Simulation summary

| Formula | Symmetry | System | Theory | Remark | Result | measured |
|---|---|---|---|---|---|---|
| trigonal WInLaO₆ | P312, trigonal | - | hybrid DFT (HSE06) | - | calculated density 6.896 g cm⁻³; mean nearest-neighbour distance 2.008 Å; a 5.394 Å; c 5.099 Å; ⟨d⟩ from the In site to its 6 NNs 2.153 Å | - |
| cubic WCa₃O₆ | Fm3̄m, cubic | - | DFT (r2SCAN) | - | calculated density 4.823 g cm⁻³; mean nearest-neighbour distance 2.135 Å; a 8.198 Å; avg. 1NN shell distance (Ca site) 2.760 Å | - |
| trigonal In₅Au₃Ag₃Sn | P3m1, trigonal | - | DFT (r2SCAN) | - | calculated density 9.793 g cm⁻³; mean nearest-neighbour distance 2.895 Å; ⟨d⟩ from the Sn site to its 15 NNs 3.301 Å | - |
| orthorhombic W₃V₂O₁₂ | Pbcn, orthorhombic | - | DFT (r2SCAN) | - | calculated density 4.939 g cm⁻³; mean nearest-neighbour distance 1.796 Å; a 12.95 Å; b lattice parameter 9.329 Å; c 9.409 Å; ⟨d⟩ from the V site to its 6 NNs 1.981 Å | - |
| HfTaV2O6 | R3 | - | DFT (r2SCAN) | not the ground state | calculated density 8.131 g cm⁻³; mean nearest-neighbour distance 2.043 Å; a 5.259 Å; c 14.26 Å; ⟨d⟩ from the Hf site to its 6 NNs 2.096 Å | - |
| monoclinic BiNi₂SbAs₂ | P2₁, monoclinic | - | DFT (r2SCAN) | - | calculated density 8.846 g cm⁻³; mean nearest-neighbour distance 2.473 Å; a 6.073 Å; b lattice parameter 6.084 Å; c 6.078 Å; ∠(a, c) of the conventional cell 91.42 degrees | - |
| orthorhombic Al₂NiCo₂IrMn₂ | Imma, orthorhombic | - | DFT (PBEsol) | - | calculated density 9.225 g cm⁻³; mean nearest-neighbour distance 2.480 Å; a 5.891 Å; b lattice parameter 11.42 Å; c 5.699 Å; ⟨d⟩ from the Ni site to its 8 NNs 2.470 Å | - |
| CaIn2S4 | R3m | - | r²SCAN+D3(BJ) | - | calculated density 3.726 g cm⁻³; mean nearest-neighbour distance 2.597 Å; a 4.235 Å; c 34.26 Å; ⟨d⟩ from the Ca site to its 4 NNs 2.645 Å | CaIn2S4 (spinel, Fd-3m): density 4.1 g/cm³ |
| cubic CoUBa₂O₆ | Fm3̄m, cubic | - | DFT (PBEsol) | - | calculated density 7.843 g cm⁻³; mean nearest-neighbour distance 2.229 Å; a 8.269 Å; ⟨d⟩ from the Co site to its 4 NNs 2.051 Å | a = 8.374 Å (experimental value quoted from Galasso) |
| trigonal Zr₂SnSe₃Te₃ | P3m1, trigonal | - | r²SCAN+rVV10 | - | calculated density 5.961 g cm⁻³; mean nearest-neighbour distance 2.799 Å; a 3.898 Å; c 19.50 Å; ⟨d⟩ from the Sn site to its 6 NNs 2.738 Å | - |
| cubic Pb₂HfCaO₆ | F4̄3m, cubic | - | hybrid DFT (HSE06) | - | calculated density 8.526 g cm⁻³; a 8.281 Å | - |
| PaAsTe | P4/nmm | - | DFT (PBEsol) | - | calculated density 9.859 g cm⁻³; mean nearest-neighbour distance 2.986 Å; a 4.165 Å; c 8.418 Å; ⟨d⟩ from the Pa site to its 9 NNs 3.051 Å | - |
| monoclinic ordered Rb₀.₅Li₀.₅O₃ | C2/m, monoclinic | - | DFT (r2SCAN) | - | calculated density 2.814 g cm⁻³; mean nearest-neighbour distance 1.591 Å; a 6.189 Å; b lattice parameter 5.493 Å; c 6.559 Å; ∠(a, c) of the conventional cell 94.29 degrees | - |
| hexagonal TiSe₂ | P6₃mc, hexagonal | 4 GPa | r²SCAN+D3(BJ) | - | calculated density 5.600 g cm⁻³; mean nearest-neighbour distance 2.520 Å; shortest Ti–X distance (X any atom) 2.517 Å | TiSe2 (hexagonal, P-3m1) at ambient pressure: density 5.26 g/cm³ |
| trigonal V₃CoGe₂ | P3m1, trigonal | - | DFT (PBEsol) | - | calculated density 7.804 g cm⁻³; mean nearest-neighbour distance 2.457 Å; a 4.178 Å; c 10.05 Å; avg. 1NN shell distance (V site) 2.669 Å | - |
| PbHg4SeTe4 | Imm2 | - | DFT (r2SCAN) | - | calculated density 7.283 g cm⁻³; mean nearest-neighbour distance 2.813 Å; a 4.687 Å; b lattice parameter 23.38 Å; c 6.654 Å; ⟨d⟩ from the Pb site to its 4 NNs 3.045 Å | - |